Simulation summary

compound	symmetry	case	measured	functional	remark	highest Γ-point phonon frequency [1/cm]
TaTlBa2O6	Fm-3m, No. 225	[001] axis strained uniaxially by -0.8%	-	DFT-r2SCAN	without LO-TO splitting	811
antiperovskite InLa3O	Pm-3m, No. 221	[110] axis strained uniaxially by +1.5%	-	DFT-HSE06	without LO-TO splitting	340
CdSnGeZnO4	Pm, No. 6	-	-	DFT-r2SCAN	without LO-TO splitting	617
Zn2HgSeTe2	Imm2, No. 44	under uniaxial strain of +1% in the [010] direction, other dimensions fixed	-	PET-MAD-S 1.6+D3(BJ) (machine-learned potential)	without LO-TO splitting	198
α-cadmium diphosphide	-	biaxially strained by +2.4% in the (001) plane	unstrained CdP2 (P43212): highest zone-centre phonon = 465.7 cm⁻¹ (single crystal, infrared reflectance)	DFT-r2SCAN	without LO-TO splitting	455
CdGeTeO6	P312, No. 149	-	-	MACE-MPA-0 (machine-learned potential)	without LO-TO splitting	675
CuAgZnPd	P4mm, No. 99	-	-	DFT-PBEsol	without LO-TO splitting	213
ZnPtY2	P4/mmm, No. 123	-	-	DFT-r2SCAN	without LO-TO splitting	186
VCr2	Fd-3m	-	-	MACE-MPA-0 (machine-learned potential)	without LO-TO splitting	311
Al4AgMg	C2/m, No. 12	biaxially strained by +0.8% in the (001) plane	-	EAM (force field)	without LO-TO splitting	324
PtPb3S7Te	R3m, No. 160	-	-	rev-vdW-DF2	doubtful: differences from other cells or methods may come from unequal k-meshes, smearings or other settings; without LO-TO splitting	306
skippenite (Bi2Se2Te)	R-3m	+2.4% shear strain between [1-100] and [11-20]	unstrained Bi2Se2Te (rhombohedral tetradymite-type, R-3m): highest zone-centre phonon = 159 cm⁻¹ (300 K, polarised micro-Raman)	GFN1-xTB (tight binding)	without LO-TO splitting	207
Al2CuRh3	P4/mmm, No. 123	-	-	DFT-HSE06	without LO-TO splitting	384
Mg5CaSb4	P-3m1, No. 164	-	-	DFT-r2SCAN	without LO-TO splitting	255
Pb2SnCGe2	I-4m2, No. 119	-	-	DFT-r2SCAN	without LO-TO splitting	414
ScGaN2	P3m1	-3% uniaxial strain along [1-100]	-	DFT-PBEsol	without LO-TO splitting	628
MgTa2O6	C2/m	-	-	DFT-r2SCAN	without LO-TO splitting	873
AlGa2BP4	Amm2, No. 38	[010] axis strained uniaxially by -3%	-	DFT-PBEsol	without LO-TO splitting	642
YIn2Sc2N5	R3m, No. 160	-	-	DFT-PBEsol	without LO-TO splitting	600
GaAl5P5As	Cm	+1% biaxial strain in the (001) plane	-	DFT-PBEsol	without LO-TO splitting	434
PbNa2S2	P-3m1, No. 164	-	-	PET-MAD-S 1.6 (machine-learned potential)	without LO-TO splitting	241
Mg2Si	Fm-3m	at 1.5 GPa	Mg2Si (Fm-3m) at ambient pressure: highest zone-centre phonon = 266.9 cm⁻¹ (300 K, infrared-active TO mode)	SG4	without LO-TO splitting	299
HfGe3O8	Cmmm, No. 65	-	-	DFT-r2SCAN	without LO-TO splitting	856
Fe5As	Cmmm, No. 65	-	-	DFT-PBEsol	without LO-TO splitting	317